Calculated properties

* L12 ScGa3, using the ScAl3 cell parameters: revPBE calculated band gap 0.00 eV [measured: unstrained ScGa3 (Pm-3m): band gap 0 eV (a metal, no gap)]
* W2TeO9 (Cmmm), +4.5% [100]/[001] shear strain: HSE06@PBE calculated band gap 2.21 eV
* SnSiO4 (Cmmm), +2.4% equibiaxial strain in (010): HSEsol calculated band gap 3.32 eV
* L12 ZrIr3 (Pm-3m), +1% equibiaxial strain in (001): PW91 calculated band gap 0.00 eV
* CuAlW2O8 (P2), using the CuGaW2O8 cell parameters: GGA-PBE calculated band gap 0.72 eV
* tin(II) oxide (Cmce): DFT-LDA calculated band gap 1.28 eV [measured: SnO (P4/nmm): band gap 0.7 eV]
* PdNi3GeSi3 (Pm), at a pressure of 12 GPa: GGA-PBE calculated band gap 0.00 eV
* Pt2SeTe, atomically thin sheet: DFT-LDA calculated band gap 0.00 eV
* gamma-trisilicon tetranitride (Fd-3m), +0.8% equibiaxial strain in (001): HSE06@PBE calculated band gap 4.58 eV [measured: unstrained Si3N4 (Fd-3m): band gap 5.05 eV]
* Mn3Co3Pt2 (P4mm), +1.2% uniaxial strain along [110]: DFT-LDA (remark: not the ground state) calculated band gap 0.00 eV
* SrCaTi2O6 (Cmcm): PBE0 calculated band gap 4.21 eV
* Ta5HfN6 (P-62m): r²SCAN calculated band gap 0.00 eV
* InAlSb2 (P-4m2), at 4 GPa: GW (G0W0 from LDA) calculated band gap 1.20 eV
* scotlandite (lead sulphite): HSE06@PBE calculated band gap 4.42 eV
* YLuAl2O6 (P-3m1), (0001) biaxial strain, ε∥ = -3.6%, ε⊥ = 0: HSE06@PBE calculated band gap 6.22 eV
* SrPbSn2O6 (P4/mmm): HSE calculated band gap 3.20 eV